[HSEsol] Sn3ZnO4 (space group Pmm2): calculated widest gap near the Fermi level = 1.046 eV, calculated gap between filled and empty levels = 1.046 eV
[HSEsol] spinel ZnIn2O4 (space group Fd-3m): calculated widest gap near the Fermi level = 2.614 eV, calculated gap between filled and empty levels = 2.614 eV
[PBE] ordered Ge0.75Si0.25O2 (space group P2): calculated widest gap near the Fermi level = 2.168 eV, calculated gap between filled and empty levels = 2.168 eV
[HSE06] MgAl2S2Se2 (space group R-3m), point defect I_Se, (0001) biaxial strain ε_∥ = -2.4% (ordered-cell indexing), 12.5% I: calculated widest gap near the Fermi level = 0.774 eV, calculated gap between filled and empty levels = 0.000 eV
[LDA] ordered Hf0.5Ti0.5S2 (space group P-3m1): calculated widest gap near the Fermi level = 0.216 eV, calculated gap between filled and empty levels = 0.216 eV
[r2SCAN+D4] CaCdO2 (space group P4/mmm): calculated widest gap near the Fermi level = 0.989 eV, calculated gap between filled and empty levels = 0.989 eV [experimental value: Cd0.5Ca0.5O (alloy, Fm-3m): optical gap 2.83 eV]
[revPBE] ScAl2Ga3As6 (space group P31m): calculated widest gap near the Fermi level = 1.030 eV, calculated gap between filled and empty levels = 1.030 eV
[HSE06@PBE] AgI (space group F-43m), Na substituting for Ag, 1 in 16: calculated widest gap near the Fermi level = 2.567 eV, calculated gap between filled and empty levels = 2.567 eV [experimental value: undoped AgI (zincblende, F-43m): band gap 2.8 eV]